1. AlGaPAs (space group Pm): DFT (LDA) energy of mixing from Al2PAs and Ga2PAs in the Pmn21 structure 3.422 meV/atom
2. TiSiC₂ (space group R3m), neutral silicon-on-carbon antisite defect (next to 1 Si and 3 Ti), -1% biaxial epitaxial strain on (0001) (ordered-phase indexing), 64-atom simulation cell, elemental phases as reference: PET-MAD-S 1.6 (machine-learned potential) formation energy 4.40 eV
3. MoNbSSe₃ (space group P3m1), substitutional iodine impurity at the selenium site (site 1 of 3), 1 out of 12: PBE+D2 (remark: doubtful: it includes the strain energy of another functional's geometry) substitution energy 0.55 eV
4. Na3LiI4 (space group P-43m): PBE+D4 computed widest gap near the Fermi level 3.905 eV, computed gap between filled and empty levels 3.905 eV
5. Hf₃As₂S₃ (space group P6̄2m), substitutional phosphorus impurity at the arsenic site, 1 out of 6: PET-OMat-S (machine-learned potential) substitution energy -0.12 eV
6. rock-salt SnTe: DFT-PBE shear modulus (Hill average) 30.30 GPa, Young's modulus (Hill average) 72.98 GPa, elastic constant C11 118.4 GPa, elastic constant C12 2.42 GPa, elastic constant C44 19.01 GPa [observed: shear modulus 20.8 GPa (isotropic average of measured elastic constants), Young's modulus 51.2 GPa (ultrasonic pulse echo), C11 109.3 GPa (cubic, 293 K), C12 2.1 GPa (298 K), C44 11.72 GPa (298 K)]
7. CuZrSiAs (space group P4/nmm), neutral arsenic interstitial, 32-atom cell, μi = μi(pure element): rev-vdW-DF2 (remark: doubtful: it includes the strain energy of another functional's geometry) formation energy 4.09 eV
8. TiTaSi₄(110) (space group F222), film 4.1 angstroms in thickness: DFT-PBE (remark: doubtful: it includes the strain energy of another functional's geometry) surface energy 1.97 J/m²
9. CdHgI4 (space group P-4m2), Te substituting for I (next to 2 Cd), 25% Te: PBE+D3 (remark: doubtful) net spin moment of the cell 0.331 μB, largest spin moment on one atom 0.325 μB
10. YScN2 (space group P4/nmm), (100) surface, 10.1 Å film: DFT-r2SCAN mean distance to the nearest neighbour 2.196 Å, distance between the film's outermost nuclei 8.342 Å, shortest distance between two atoms 2.109 Å
11. RuIrO4 (space group Cmmm): SevenNet-0 (machine-learned potential) (remark: without LO-TO splitting) highest zone-center phonon frequency 634 cm⁻¹
12. NbTa₂C₂Si (space group I4mm), substitutional molybdenum impurity at the niobium site, 1 out of 5: BLYP density of states within about 0.4 eV of the Fermi level 0.375 states/eV per atom
13. MgCdCl4 (space group C2/m), sheet, 1 layer: DFT-r2SCAN (remark: doubtful: it includes the strain energy of another functional's geometry) formation energy -1.73 eV per atom
14. bct Sn(100) (space group I4/mmm), film 6.0 angstroms in thickness: DFT-PBE (remark: doubtful: it includes the strain energy of another functional's geometry) surface energy 0.38 J/m² [observed: Sn (phase not stated): mean surface energy 0.685 J/m² (at high temperature, zero creep)]
15. AlTaTiC (space group P3̄m1), substitutional zinc impurity at the aluminum site, 1 out of 8: optB86b-vdW density of states within about 0.4 eV of the Fermi level 0.352 states/eV per atom
16. NaBr (space group R3̄m), neutral bromine vacancy, (111)-oriented, in-plane biaxial strain of +1.5%, supercell size 32 atoms: DFT-PBE mean outward shift of the defect site's first shell of neighbours 0.057 Å, largest shift of a host atom 0.057 Å